Calculated properties

PET-MAD-S 1.6+D3(BJ) (machine-learned potential) predicts that ZnGa2GeN4 [I-42m] (+1.5% biaxial strain in the (001) plane) has an atomic volume of 11.4 A^3/atom.
WC predicts that PdCuO2 [R-3m] has an atomic volume of 11.0 A^3/atom.
HSE06 gives OsO2 [Pa-3] an atomic volume of 9.5 A^3/atom. Experimentally, OsO2 (P42/mnm) has a volume of 10.75 Å³/atom (diffraction).
HSE03 gives TaCr7 [I4/mmm] an atomic volume of 12.0 A^3/atom.
HISS gives IrIn6 [P4/mmm] (+3% isotropic strain within the (110) plane) an atomic volume of 24.3 A^3/atom.
PBEsol predicts that Au2MgSiO4 [C2/m] has an atomic volume of 11.2 A^3/atom.
LDA gives Mg2InNbO6 [R3] an atomic volume of 10.9 A^3/atom.
PET-OMat-S (machine-learned potential) gives TbRu2B2 [I4/mmm] (-0.5% uniaxial deformation along [110]) an atomic volume of 14.8 A^3/atom.
HSE06 predicts that kesterite-type copper zinc germanium selenide has an atomic volume of 22.1 A^3/atom. When Cu2ZnGeSe4 (I-42m) is measured, the volume is 21.73 Å³/atom (diffraction).
r2SCAN gives Mg3AgCu2 [P4/mmm] an atomic volume of 16.1 A^3/atom.
MS2 predicts that LaCoH6 [R-3m] (-0.5% isotropic strain within the (0001) plane) has an atomic volume of 8.3 A^3/atom.
MS0 gives SrPt2ZnAl [I-4m2] an atomic volume of 19.6 A^3/atom.
r2SCAN gives Pb3Sn3Se2Te4 [C2/m] (-1.5% isotropic strain within the (010) plane) an atomic volume of 31.3 A^3/atom.
SCAN+rVV10 predicts that NbRuCo2 [P4/mmm] has an atomic volume of 12.5 A^3/atom.
PBEsol gives Lu4PAsBiSb [P2/m] an atomic volume of 24.2 A^3/atom.
r2SCAN+D3(BJ) gives Lu2ZrN2 [R-3m] an atomic volume of 15.6 A^3/atom.
MACE-MPA-0 (machine-learned potential) gives LaCdSi [Cmcm] an atomic volume of 25.2 A^3/atom.
TM gives Mo2Ge [P-31m] an atomic volume of 18.2 A^3/atom.
PBEsol gives Mg5Zn [P-6m2] an atomic volume of 21.0 A^3/atom.
r2SCAN gives ordered Zr0.5Ti1.5Ge [I4mm] an atomic volume of 17.2 A^3/atom.
PBEsol predicts that Ba2TiMnSe6 [P-3m1] (+1.5% isotropic strain within the (0001) plane) (remark: not the ground state) has an atomic volume of 24.7 A^3/atom.
rVV10 gives InSiTe3 [P-31m] (-2.4% uniaxial deformation along [1-100]) an atomic volume of 31.8 A^3/atom.
PBEsol predicts that Al4NPAs2 [I-4] has an atomic volume of 18.3 A^3/atom.
PBEsol predicts that Ta2Nb2CN [P-3m1] has an atomic volume of 13.5 A^3/atom.
PBEsol predicts that ScSbO4 [C2/m] has an atomic volume of 13.7 A^3/atom.
WC predicts that Cs2Rb2AuIBr2 [Cmmm] has an atomic volume of 43.8 A^3/atom.
PBEsol gives Hg3Be3Se4Te2 [P3m1] an atomic volume of 24.2 A^3/atom.
optB86b-vdW gives Mo2WB6 [R-3m] an atomic volume of 8.8 A^3/atom.
BEEF-vdW predicts that BaZnGa2Si [I-4m2] has an atomic volume of 22.4 A^3/atom.
PBEsol gives Pb5Ge2S5Se2 [R3m] an atomic volume of 24.5 A^3/atom.
r2SCAN predicts that Ga4N2AsSb [Pmm2] has an atomic volume of 18.4 A^3/atom.
HSE06 predicts that ordered Mg0.5Zn0.25Cd0.25O [I-4] has an atomic volume of 12.8 A^3/atom.